Calculated properties

According to hybrid DFT (HSE06), a slab model of the (100) surface of NbMo2Al8 (film thickness ~14 Å, plane indexed on the ordered lattice, Cu replacing the outermost Al atoms) has a workfunction of 4.5 eV.
At the hybrid DFT (HSE06) level, nitrogen-site oxygen (next to 6 Ti) in trigonal ScTiSnN in P-3m1 (1/8 substitution) shows an electronic DOS in a window of about ±0.4 eV centered on the Fermi energy of 0.376 states/eV per atom.
According to r2SCAN+D3(BJ), tin-site bismuth in triclinic ZrSnS2Se2 in P-1 (1/4 substitution) has an a-axis length of 3.748 Å, a b lattice parameter of 6.613 Å, a lattice parameter c of 12.69 Å, a ⟨dNN⟩ (dopant site, 6-fold coordination) of 2.764 Å and a relative variation of the volume per atom of 1.377 %.
At the DFT (LDA) level, a neutral missing zinc atom in triclinic ordered Mg0.25Cd0.5Zn0.25O in P1 (32 atoms per supercell) shows a total spin moment per cell of 1.978 μB and a max. atomic spin moment ms of 0.338 μB.
According to HSEsol, La6CuSe5 in C2/m has an electronic DOS in a window of about ±0.4 eV centered on the Fermi energy of 0.478 states/eV per atom.
According to MS1, iridium-site ruthenium in tetragonal Sr2IrCoSi2 in P-4m2 (1/4 substitution) (remark: doubtful: it includes the strain energy of another functional's geometry) has a ΔE_sub of 0.6 eV.
Measurements on Rh2O3 (Rh2O3-I, corundum, R-3c) find an optical gap of 1.22 eV (indirect, weak transition near 830 nm, reflectance). At the r2SCAN0 level, orthorhombic rhodium sesquioxide in Pbcn shows a calculated largest Eg near the Fermi energy of 3.701 eV and a calculated energy separation between the highest filled and lowest empty states of 3.701 eV.
At the hybrid DFT (HSE06) level, antimony-site cadmium in a sheet of Cu2Sb2S5 (1/8 substitution) (remark: doubtful: the cells may differ in a second way, such as a distortion that only some of them made, so their differences needn't come from the stated change) shows an electronic DOS in a window of about ±0.4 eV centered on the Fermi energy of 0.262 states/eV per atom.
According to rev-vdW-DF2+U, vanadium-site gallium in indium vanadate-V (1/4 substitution) has a total spin moment per cell of 2 μB and a max. atomic spin moment ms of 0.518 μB.
According to DFT (LDA), triclinic PdAu7Ag4 in P-1 has an electronic DOS in a window of about ±0.4 eV centered on the Fermi energy of 0.277 states/eV per atom.
According to SevenNet-l3i5 (machine-learned potential), As substituting for Te in Pb7S6Te in R-3m (1 in 4) has a ΔE_sub of 0.7 eV.
At the hybrid DFT (HSE06) level, monoclinic MgCd2STe2 in Cm shows a calculated largest Eg near the Fermi energy of 1.870 eV and a calculated energy separation between the highest filled and lowest empty states of 1.870 eV.
When undoped MoO3 (orthorhombic alpha-MoO3, Pnma) is measured, the band gap is 3.2 eV. According to hybrid DFT (HSE06), oxygen-site silicon (site 3 of 3) in molybdenum(VI) oxide-II in P2_1/m (1/24 substitution) (remark: doubtful) has a calculated largest Eg near the Fermi energy of 0.933 eV, a total spin moment per cell of 0.500 μB and a max. atomic spin moment ms of 0.252 μB.
According to DFT (r2SCAN), cubic aluminium vanadate in F-43m has a formation energy per atom of -2.8 eV/atom.
According to AM05, monoclinic TiCrP8 in C2 (remark: doubtful: it includes the strain energy of another functional's geometry) has a formation energy referenced to the C2/c phases of CrP4 and TiP4 of 26.36 meV per atom.
According to DFT (PBEsol), nitrogen-site oxygen (next to 3 Hf and 3 Mo) in hexagonal HfZrMoN3 in P6_3mc (1/24 substitution) has an electronic DOS in a window of about ±0.4 eV centered on the Fermi energy of 0.457 states/eV per atom.
According to hybrid DFT (HSE06), the (101) surface of Zr4AuAs in P4/mcc (4.2 Å film) has a calculated electronic band gap of 0.0 eV.
According to evGW0@r2SCAN, a neutral sulfur self-interstitial in rhombohedral KIrS2 in R-3m (28 atoms per supercell) has a calculated largest Eg near the Fermi energy of 2.295 eV and a calculated energy separation between the highest filled and lowest empty states of 2.295 eV.
According to DFT (r2SCAN), gallium-site lead in cubic ZrNi4Ga in F-43m (1/4 substitution) has an electronic DOS in a window of about ±0.4 eV centered on the Fermi energy of 0.813 states/eV per atom.
At the r2SCAN+D3(BJ)-ATM level, a neutral missing lutetium atom in cubic lutetium trifluoride in Pm-3m (32 atoms per supercell) shows a total spin moment per cell of 3 μB and a max. atomic spin moment ms of 0.474 μB.
According to DFT (PBEsol), monoclinic ordered InCl0.6I0.4 in C2/m (remark: doubtful: it relaxed to a cell whose proportions differ from the given one's by over 8%) has a formation energy per atom of -0.7 eV/atom.
According to r2SCAN+SOC, yttrium-site calcium in monoclinic LaY2Ir7Cu2 in C2/m (1/6 substitution) has an electronic DOS in a window of about ±0.4 eV centered on the Fermi energy of 0.693 states/eV per atom.
According to hybrid DFT (HSE06), the (010) surface of Sn3GeSi2 in Cm (6.4 Å film, hydrogen-capped) has a calculated electronic band gap of 1.9 eV.
According to DFT (r2SCAN), a neutral calcium self-interstitial in hexagonal CaFe2Ni3 in P6/mmm (pure-element reservoirs, 36-atom supercell) has a formation energy of 1.2 eV.